First-principles data

[HSE06+D3(BJ)] PtAsO2F6 in Cmmm (remark: without LO-TO splitting): highest zone-center phonon = 1125 cm⁻¹
[PET-OMat-S (machine-learned potential)] ordered HgS0.75Te0.25 in Cm (remark: without LO-TO splitting): highest zone-center phonon = 245 cm⁻¹
[DFT-PBEsol] CaSc2TiO6 in R3 (remark: without LO-TO splitting): highest zone-center phonon = 671 cm⁻¹
[HSE06+D3(BJ)] ordered Zr0.5Ti0.5Se2 in P2/m (remark: without LO-TO splitting): highest zone-center phonon = 309 cm⁻¹
[DFT (r2SCAN)] In2Ga5AlN8 in P3m1 (remark: without LO-TO splitting): highest zone-center phonon = 791 cm⁻¹
[DFT (r2SCAN)] InAlP2 in P-4m2 (remark: without LO-TO splitting): highest zone-center phonon = 430 cm⁻¹
[DFT (r2SCAN)] silver arsenate (Ag3AsO4) in P-43n, (001) biaxial strain, ε = +2% (remark: without LO-TO splitting): highest zone-center phonon = 769 cm⁻¹
[CHGNet 0.3.0 (machine-learned potential)] titanium monoselenide (TiSe) in P-6m2 (remark: without LO-TO splitting): highest zone-center phonon = 212 cm⁻¹
[DFT (r2SCAN)] Cs3Au2I in Immm, [001] axis strained uniaxially by -2% (remark: without LO-TO splitting): highest zone-center phonon = 83 cm⁻¹
[DFT (r2SCAN)] cobalt monosilicide (CoSi) in Pnma (remark: without LO-TO splitting): highest zone-center phonon = 469 cm⁻¹; vs experiment: CoSi (B20 cubic, P213): highest zone-centre phonon = 423.4 cm⁻¹ (single crystal, 40 K, inelastic neutron scattering)
[DFT-PBEsol] CsKSe in P42/mmc (remark: without LO-TO splitting): highest zone-center phonon = 117 cm⁻¹
[DFT (r2SCAN)] In3Ga2P3Sb2 in R3m, [1-100] axis strained uniaxially by +3% (remark: without LO-TO splitting): highest zone-center phonon = 352 cm⁻¹
[DFT (LDA)] AlBiSe in P2_1/m, [010] axis strained uniaxially by +2.4% (remark: without LO-TO splitting): highest zone-center phonon = 382 cm⁻¹
[SevenNet-0 (machine-learned potential)] hexagonal perovskite barium nickelate (remark: without LO-TO splitting): highest zone-center phonon = 540 cm⁻¹
[DFT-PBEsol] Rh7In in Fm-3m (remark: without LO-TO splitting): highest zone-center phonon = 261 cm⁻¹
[DFT-PBEsol] LiVCoAl in F-43m, (001) biaxial strain, ε = +1.2% (remark: without LO-TO splitting): highest zone-center phonon = 524 cm⁻¹